Calculated properties

Formula; Symmetry; System; Method; Remark; Result; measured
Ni1 Si2 Tb2; No. 12; -; DFT-PBE; -; formation energy -0.81 eV/atom; -
ZrTiWN3; P3m1; -; DFT-PBE; doubtful: it includes the strain energy of another functional's geometry; formation energy -1.17 eV/atom; -
Cd2 Hf1 O6 Sn1; No. 87; -; DFT-PBE; -; electron effective mass 0.23 m_0; -
C4 Cr1 Ti2 Zr1; No. 12; biaxially strained by -1% in the (001) plane; DFT-PBEsol; -; net spin moment 0.13 μB per atom; -
Heusler MnCo2Si; Fm-3m; -; DFT (r2SCAN); -; volume 10.9 A^3/atom; volume 11.09 Å³/atom (diffraction)
Hf2 O8 Sc1 Ta1; No. 82; -; DFT-PBEsol; -; volume 10.7 A^3/atom; -
zinc blende BAs; -; -; revTPSS; -; volume 13.7 A^3/atom; volume 13.63 Å³/atom (diffraction)
Mo1 Nb1 Ta1 W5; No. 160; -; PET-OMat-S (machine-learned potential); -; volume 16.6 A^3/atom; -
anatase-type ZrO2; No. 141; biaxially strained by +1% in the (001) plane; GW (G0W0@PBE); -; calculated energy gap 5.51 eV; unstrained ZrO2 (phase not stated): band gap 5.8 eV (indirect)
Nb6 Pt5 V4; No. 136; -; DFT-PBE; -; formation energy -0.44 eV/atom; -
fcc Cu; -; -; DFT-PBE; -; "elastic stiffness c44 86.61 GPa; Poisson's ratio (Voigt–Reuss–Hill average) 0.337; longitudinal sound velocity vl (polycrystalline) 4.932 km/s; vt (polycrystal) 2.445 km/s; θD^el 358.4 K"; C44 75 GPa (cubic, single crystal, 298 K), Poisson's ratio 0.326, longitudinal speed of sound 4760 m/s (fcc), transverse speed of sound 2260 m/s (mean value), Debye temperature 315 K (fcc, mean value)
cubic GaAs; -; -; DFT-PBE; -; volume 23.7 A^3/atom; volume 22.59 Å³/atom (diffraction)
PbSrHfSnO6; Pmmm; at 3 GPa; MACE-MPA-0 (machine-learned potential); -; volume 13.8 A^3/atom; -
GeSi2C3; I-4m2; -; DFT-PBEsol; -; volume 10.8 A^3/atom; -
NaCuHfN2; P-4m2; -; PET-MAD-S 1.6 (machine-learned potential); -; bulk modulus K 72 GPa; -
As2 Nb3 P2 Ta1; No. 25; -; DFT-PBEsol; doubtful; density of electronic states g(E) within roughly 0.2 eV on either side of the Fermi level 0.107 states/eV per atom; -
SnMgS2; P4mm; -; rev-vdW-DF2; doubtful: the cell is unstable against strain in DFT; "elastic stiffness c11 11.83 GPa; elastic stiffness c12 142.8 GPa; elastic stiffness c13 4.74 GPa; elastic stiffness c33 24.03 GPa; elastic stiffness c44 0.94 GPa"; -
Al1 Co1 Cu1 Ni1; No. 216; -; DFT-PBE; not the ground state; formation energy -0.18 eV/atom; -
Au3 Ni3 Sn2; No. 6; -; WC; doubtful: it includes the strain energy of another functional's geometry; formation energy -0.09 eV/atom; -
Hf1 O9 Sr3 Ti2; No. 123; -; DFT (r2SCAN); doubtful: it includes the strain energy of another functional's geometry; formation energy -3.55 eV/atom; -
Ge1 Hf1 O4; No. 149; -; PBE0; -; calculated smallest direct gap 6.862 eV; -
corundum-type Cr2O3; -; -; DFT-PBEsol; -; maximum spin magnetic moment on a single atom 2.522 μB; ordered moment 2.76 μB (corundum, for Cr, extrapolated to 0 K)
Cu1 Ti1; No. 187; biaxially strained by -2.4% in the (0001) plane; WC; -; "density of electronic states g(E) within roughly 0.2 eV on either side of the Fermi level 0.940 states/eV per atom; average Fermi velocity 3.266 10⁵ m/s"; -
Fe3 Ni5 Pt4; No. 47; -; MACE-MPA-0 (machine-learned potential); -; "G_VRH 91.81 GPa; VRH Young's modulus 240.9 GPa; Poisson's ratio (Voigt–Reuss–Hill average) 0.312; longitudinal sound velocity vl (polycrystalline) 5.035 km/s; vt (polycrystal) 2.634 km/s; θD^el 373.2 K"; -